{"formula": "RbY2AsTe2", "sg": "P-3m1", "xc": "r²SCAN+rVV10", "formation energy [eV per atom]": -1.68}
{"formula": "TiBe2 (titanium diberyllide)", "sg": "P6/mmm", "xc": "DFT (r2SCAN)", "formation energy [eV per atom]": -0.16}
{"formula": "ReBr4", "sg": "C2/m", "xc": "r²SCAN+rVV10", "formation energy [eV per atom]": -0.38}
{"formula": "PaNiAs", "sg": "P-6m2", "xc": "DFT (r2SCAN)", "formation energy [eV per atom]": -0.92}
{"formula": "Mg2CoNiIr2", "sg": "Ama2", "xc": "DFT (r2SCAN)", "formation energy [eV per atom]": -0.26}
{"formula": "Ir2Si3S3", "sg": "R-3", "xc": "r²SCAN+rVV10", "formation energy [eV per atom]": -0.73}
{"formula": "Rh5Si3", "sg": "Pbam", "xc": "DFT (r2SCAN)", "formation energy [eV per atom]": -0.78}
{"formula": "In2Ti4N3", "sg": "R-3m", "xc": "DFT (r2SCAN)", "formation energy [eV per atom]": -1.38}
{"formula": "NbO(PO4) (niobium oxide phosphate)", "sg": "P4/n", "xc": "r²SCAN+rVV10", "formation energy [eV per atom]": -2.74}
{"formula": "Ni5Nb3O12", "sg": "R3", "xc": "r²SCAN+U", "formation energy [eV per atom]": -2.06}
{"formula": "ThSiC2", "sg": "I-42d", "xc": "DFT (r2SCAN)", "formation energy [eV per atom]": -0.12}
{"formula": "TiTaMo4", "sg": "P4/mmm", "xc": "revTPSS", "formation energy [eV per atom]": -0.16}
{"formula": "Ga12O17", "sg": "C2/m", "xc": "DFT (r2SCAN)", "formation energy [eV per atom]": -2.01}
{"formula": "Mg3Nb6O11", "sg": "P-3m1", "xc": "r²SCAN0", "formation energy [eV per atom]": -2.75}
{"formula": "K2Ba2MgHf2O5F6", "sg": "P4/nmm", "xc": "r²SCAN+rVV10", "formation energy [eV per atom]": -3.71}
{"formula": "CsScSe2", "sg": "P63/mmc", "xc": "hybrid DFT (HSE06)", "formation energy [eV per atom]": -1.77}
{"formula": "HoCoC2", "sg": "Amm2", "xc": "DFT (r2SCAN)", "formation energy [eV per atom]": -0.41}
{"formula": "LuHf2Ta4N8", "sg": "P2/m", "xc": "DFT (r2SCAN)", "formation energy [eV per atom]": -1.51}
{"formula": "Ga7P7H3Cl3", "sg": "C2/m", "xc": "r²SCAN+rVV10", "formation energy [eV per atom]": -0.59}
{"formula": "Cr3BO6", "sg": "Pnma", "xc": "DFT (r2SCAN)", "formation energy [eV per atom]": -2.46}
{"formula": "Ca2Bi2Mg2O9", "sg": "P-3c1", "xc": "DFT (r2SCAN)", "formation energy [eV per atom]": -2.12}
{"formula": "RbTlCa2Re2O10", "sg": "P4/nmm", "xc": "DFT (r2SCAN)", "formation energy [eV per atom]": -2.21}
{"formula": "Ca4GeSe5", "sg": "P21/m", "xc": "DFT (r2SCAN)", "formation energy [eV per atom]": -1.88}
{"formula": "NiO2 (nickel(IV) oxide)", "sg": "R-3m", "xc": "r²SCAN+U", "formation energy [eV per atom]": -0.69}
{"formula": "Mg5Si3", "sg": "P63/m", "xc": "DFT (PBEsol)", "formation energy [eV per atom]": -0.11}
{"formula": "Ir2ZnSi", "sg": "Fm-3m", "xc": "DFT (r2SCAN)", "formation energy [eV per atom]": -0.44}
{"formula": "MgBe3O4", "sg": "Pmn21", "xc": "hybrid DFT (HSE06)", "formation energy [eV per atom]": -2.78}
{"formula": "GdBi7MnGe7Te20", "sg": "Cm", "xc": "r²SCAN+rVV10", "formation energy [eV per atom]": -0.27}
{"formula": "AlV(P2O7)2", "sg": "P21", "xc": "PBE0", "formation energy [eV per atom]": -2.40}
{"formula": "Cs16W7O29", "sg": "Pm", "xc": "DFT (r2SCAN)", "formation energy [eV per atom]": -2.29}
{"formula": "In2SeS2", "sg": "Pbcn", "xc": "DFT (PBEsol)", "formation energy [eV per atom]": -0.51}
{"formula": "FePt (iron platinum)", "sg": "I41/amd", "xc": "DFT (r2SCAN)", "formation energy [eV per atom]": -0.28, "measured": "FePt (P4/mmm): formation enthalpy = -45.9 kJ/mol (give or take 0.02)"}